First-principles data

PBE predicts that Co3RuSi8 (Pm-3m) has a volume of 13.4 Å³/atom.

PBEsol predicts that NbCu (P63/mmc, No. 194) has a volume of 16.0 Å³/atom.

rigid-ion Morse (force field) predicts that SnGeSi4O12 (C2, No. 5) has a volume of 14.3 Å³/atom.

r²SCAN gives Hf2Ti2NbC3N2 (Imm2, No. 44) a volume of 11.1 Å³/atom.

PBE gives CoNiSi4 (C2/m, No. 12) a volume of 13.1 Å³/atom.

MACE-MPA-0 (machine-learned potential) predicts that β-Sn3N4 has a volume of 17.1 Å³/atom.

PET-OMat-S+D3(BJ) (machine-learned potential) gives Pt3SSe5 (P31m) a volume of 19.5 Å³/atom.

LDA gives InScTe3 (Cm, No. 8) a volume of 29.4 Å³/atom.

PBE gives ScInAl4N6 (Cm, No. 8) a volume of 12.0 Å³/atom.

CHGNet 0.3.0+D3(BJ) (machine-learned potential) predicts that Al2Ga2P2AsSb (Cm, No. 8) has a volume of 22.4 Å³/atom.

PBEsol predicts that SnSiO4 (Pmmm) has a volume of 10.1 Å³/atom.

r²SCAN gives Si2GeC (P-4m2) a volume of 15.2 Å³/atom.

As measured, SiO2 (P43212) has a volume of 14.35 Å³/atom (diffraction). non-SCC DFTB (tight binding) predicts that alpha-cristobalite SiO2 has a volume of 13.5 Å³/atom.

MACE-MPA-0 (machine-learned potential) gives TiTaO4 (Cmmm, No. 65) a volume of 11.4 Å³/atom.

SevenNet-0 (machine-learned potential) gives PdNiSi2 (Pmn21) (remark: doubtful: it relaxed to a cell whose proportions differ from the given one's by over 8%) a volume of 13.5 Å³/atom.

MACE-MPA-0 (machine-learned potential) gives Zr3C (P6322, No. 182) a volume of 18.8 Å³/atom.

r²SCAN gives CaLa3Sn2 (P-3m1, No. 164) a volume of 32.0 Å³/atom.

Experiment gives CdGeP2 (I-42d) a volume of 22.15 Å³/atom (diffraction). PBEsol predicts that CdGeP2 (R3m, No. 160) has a volume of 22.8 Å³/atom.

PET-OMat-S (machine-learned potential) predicts that In6P4SbAs (Pm, No. 6) has a volume of 28.5 Å³/atom.

GFN1-xTB (tight binding) gives Ga4AlIn3P8 (Pm, No. 6) a volume of 23.4 Å³/atom.

PBE predicts that In2AlGaSn8P4 (P-6m2, No. 187) has a volume of 24.8 Å³/atom.

MACE-MPA-0 (machine-learned potential) gives Fe2Co3ZnO8 (Imm2, No. 44) a volume of 10.7 Å³/atom.

In the lab, CdTe (F-43m) shows a volume of 34.01 Å³/atom (diffraction). PET-MAD-S 1.6 (machine-learned potential) predicts that wurtzite CdTe (P63mc, No. 186) has a volume of 35.2 Å³/atom.

MACE-MPA-0 (machine-learned potential) gives CdHgTe2 (P-4m2, No. 115) a volume of 36.9 Å³/atom.

PET-MAD-S 1.6 (machine-learned potential) gives KNaI2 (R-3m, No. 166) a volume of 38.3 Å³/atom.

GFN1-xTB (tight binding) gives SnSi3 (P1, No. 1) (remark: doubtful: it relaxed to a cell whose proportions differ from the given one's by over 8%) a volume of 19.5 Å³/atom.

PBEsol predicts that PdPtGeSi (Pmn21, No. 31) has a volume of 15.3 Å³/atom.

PBEsol gives Cu4Zn2ZrGeS8 (Amm2, No. 38) a volume of 18.9 Å³/atom.

PET-MAD-S 1.6 (machine-learned potential) predicts that Cd4HgSTe4 (Imm2, No. 44) has a volume of 33.1 Å³/atom.

LDA predicts that Cd2Zn3S3Se2 (R3m, No. 160) has a volume of 22.0 Å³/atom.

Measurements on AlAs (F-43m) find a volume of 22.67 Å³/atom (diffraction). GFN1-xTB (tight binding) gives rock-salt AlAs (Fm-3m) a volume of 16.5 Å³/atom.

PBE+U predicts that Na2LiCu3Cl6 (P31m, No. 157) has a volume of 23.2 Å³/atom.